crystal, symmetry, system, expt., functional, result
Sc8Co2Ru, C2/m, "(010) surface, no spin", -, r2SCAN+rVV10, surface energy 1.6 J m-2
Ga₈SbBr₈Cl₇, C2, -, -, rev-vdW-DF2, ρ_calc 3.52 g/cm3
LiAg₇Hg₃Sn₄TcTe₈Se₈(1-11) surface, P1, -, -, r2SCAN+rVV10, surface energy 0.4 J m-2
ordered HfNbSi₂SbTe₀.₅S₀.₅(001) surface, P4mm, -, -, r2SCAN meta-GGA, surface energy 0.2 J m-2
ThPt12, I4/mmm, -, -, DFT (PBEsol), computed bandgap 0.0 eV
LaSe₂, P2₁/c, -, -, r2SCAN meta-GGA, ρ_calc 6.24 g/cm3; decomposition energy (negative if stable) -7 meV atom⁻¹; E_coh per atom 5.02 eV/atom
In2BiP, I-42d, -, -, HSE06 with spin-orbit coupling, "Eg,dir − Eg (HSE06+SOC) 0.04 eV; Eg(HSE06) − Eg(HSE06+SOC) -0.06 eV"
CaZr₂O₅, Cmcm, -, -, "r2SCAN, of the electrons alone, at long wavelengths", birefringence 0.052; optical refractive index 1.932
PdAuSb₃, Pm, -, -, r2SCAN meta-GGA, bulk modulus B0 64 GPa
Ba₅Mo₃S₁₁, Aem2, -, -, r2SCAN+rVV10, formation enthalpy -1.7 eV/atom
CrNb5AsTe7, Pm, -, -, r2SCAN meta-GGA, shear elastic modulus 36 GPa; modulus of elasticity in tension 88 GPa
ThP₂S₆, P4₂/m, -, -, HSE06 hybrid DFT, computed Eg (direct) 3.66 eV; computed fundamental gap including spin–orbit effects 3.50 eV
KNa₂AuO₂, Pnnm, -, volume 18.71 Å³/atom (diffraction), r2SCAN meta-GGA, volume 18 Å3/atom
MgGeO₃ ilmenite, -, elements: metals, -, HSE06 hybrid DFT, formation energy E_f of the most favorable swap defect between two different elements 1.97 eV
BiGaO3, Cmc21, -, -, r2SCAN meta-GGA, "energy of the next band above the CBM at the same k-point, relative to the CBM 0.19 eV; closest approach in energy of the top valence band to the next lower band around the VBM 0.16 eV; hole effective mass in the lightest direction 1.83 mₑ; hole effective mass in the heaviest direction 4.74 mₑ; splitting between the spin-up and spin-down valence band maxima 0.00 eV; splitting between the top two valence bands at the VBM 0.38 eV"
NaCuMgTe₂, P3m1, H interstitial (Hᵢ), -, "the study of a defect (r2SCAN, against HSE06's band edges)", mid-gap defect formation energy in the most favourable chemical-potential limit 1.11 eV
ScAu2Ga, Cmcm, -, -, r2SCAN meta-GGA, shear elastic modulus 35 GPa; modulus of elasticity in tension 96 GPa
TiCr2B4, Immm, (110) surface, -, r2SCAN meta-GGA, vacuum work function 4.6 eV
MgBeB₆, Imma, -, -, r2SCAN+rVV10, computed bandgap 0.0 eV
Y3Bi5O8I8, Cmm2, -, -, r2SCAN+rVV10, volume 24 Å3/atom
half-Heusler MgCuSb, -, -, -, r2SCAN meta-GGA, formation enthalpy -0.3 eV/atom
Ho₂InGe₂(221) surface, P4/mbm, -, -, r2SCAN meta-GGA, surface energy 1.0 J m-2
MnThGeO₆, P312, -, -, r2SCAN meta-GGA, volume 12 Å3/atom
NaSrSnSe, F-43m, -, -, HSE06 hybrid DFT, computed Eg (direct) 1.10 eV; computed fundamental gap including spin–orbit effects 0.96 eV